{"formula": "rhombohedral Ba2LaTaO6", "sg": "R-3", "case": "-2.4% biaxial strain in the (10-10) plane", "xc": "B1WC", "theoretical smallest direct gap [eV]": 5.125}
{"formula": "KAu2PSe4", "sg": "I222", "case": "at 1.5 GPa", "xc": "evGW0@r²SCAN", "theoretical smallest direct gap [eV]": 1.961}
{"formula": "orthorhombic TeO2", "sg": "Fdd2", "case": "+2% uniaxial strain along [010], other dimensions held", "xc": "HSEsol", "theoretical smallest direct gap [eV]": 5.050, "experiment": "unstrained TeO2 (alpha-TeO2 (paratellurite), P41212): smallest direct gap 3.79 eV (powder, diffuse reflectance spectroscopy)"}
{"formula": "rhombohedral CdZn4Te5", "sg": "R3m", "xc": "hybrid DFT (HSE06)", "theoretical smallest direct gap [eV]": 1.826}
{"formula": "trigonal Sn3S5Se", "sg": "P31m", "case": "+1.5% biaxial strain in the (0001) plane, other dimensions held", "xc": "HSEsol", "theoretical smallest direct gap [eV]": 2.151}
{"formula": "rhombohedral CaZrO3", "sg": "R3c", "xc": "hybrid DFT (HSE06)", "theoretical smallest direct gap [eV]": 6.152}
{"formula": "monoclinic K2YBiTe4", "sg": "P2/m", "xc": "vdW-DF-C09", "theoretical smallest direct gap [eV]": 1.639}
{"formula": "CuHg2AlS4", "sg": "I-42m", "xc": "r²SCANh+SOC", "theoretical smallest direct gap [eV]": 1.290}
{"formula": "monoclinic In5P2As3", "sg": "Cm", "case": "at 1.5 GPa", "xc": "r²SCAN0", "theoretical smallest direct gap [eV]": 1.804, "experiment": "In5P2As3 (alloy, F-43m): band gap 0.79 eV (film, 77 K, photoluminescence)"}
{"formula": "tetragonal CdZn2SSe2", "sg": "I-4m2", "xc": "PBEsol+D3(BJ)", "theoretical smallest direct gap [eV]": 1.123}
{"formula": "trigonal Sr2NH", "sg": "P-3m1", "xc": "GW (G₀W₀@r²SCAN)", "theoretical smallest direct gap [eV]": 2.507}
{"formula": "monoclinic AuS", "sg": "C2/m", "case": "-1.5% biaxial strain in the (100) plane", "xc": "B3PW91", "theoretical smallest direct gap [eV]": 2.697}
{"formula": "tetragonal Zn2Pb3Te5", "sg": "I-4m2", "case": "on the lattice of Zn2Hg3Te5", "xc": "B3PW91", "remark": "doubtful", "theoretical smallest direct gap [eV]": 0.857}
{"formula": "tetragonal Mg2ZnN2", "sg": "I4/mmm", "xc": "r²SCAN+D4", "theoretical smallest direct gap [eV]": 0.798}
{"formula": "cubic RbBaAs", "sg": "F-43m", "xc": "DFT (r2SCAN)", "theoretical smallest direct gap [eV]": 1.433}
{"formula": "3R-MoSe2", "sg": "R3m", "case": "-1% uniaxial strain along [11-20]", "xc": "M11", "theoretical smallest direct gap [eV]": 6.089, "experiment": "unstrained MoSe2 (2H, P63/mmc): smallest direct gap 1.6 eV"}
{"formula": "monoclinic Mg2CdZnSe4", "sg": "Cm", "xc": "hybrid DFT (HSE06)", "theoretical smallest direct gap [eV]": 2.591, "hole mass (harmonic mean over directions) [m_e]": 0.444, "shear modulus (Hill average) [GPa]": 18.63, "Young's modulus (Hill average) [GPa]": 49.88, "Poisson's ratio (Hill average)": 0.339, "longitudinal speed of sound in a polycrystal [km/s]": 4.218}
{"formula": "CdHg4Se5", "sg": "I-4", "xc": "mBJ", "theoretical smallest direct gap [eV]": 0.393}
{"formula": "trigonal Ga4Te3Se", "sg": "P3m1", "xc": "r²SCAN+D3(BJ)", "theoretical smallest direct gap [eV]": 0.755}
{"formula": "tetragonal ZnGa2GeN4", "sg": "I-42m", "xc": "DFT (PBEsol)", "theoretical smallest direct gap [eV]": 1.658, "experiment": "ZnGa2GeN4 (alloy, P63mc): band gap 3.02 eV"}
{"formula": "monoclinic CaNa2SiSTe3", "sg": "Cm", "case": "on the lattice of CaAg2SiSTe3", "xc": "DFT (r2SCAN)", "theoretical smallest direct gap [eV]": 2.257}
{"formula": "RbLi2YCl6", "sg": "R-3", "case": "at 6 GPa", "xc": "revM06", "theoretical smallest direct gap [eV]": 8.791}
{"formula": "tetragonal Ba3CaS4", "sg": "P4/mmm", "case": "on the lattice of Ba3CaSe4", "xc": "DD-RSH-CAM", "theoretical smallest direct gap [eV]": 4.035}
{"formula": "trigonal Li3ScAs2", "sg": "P-3m1", "xc": "hybrid DFT (HSE06)", "remark": "doubtful", "theoretical smallest direct gap [eV]": 1.353}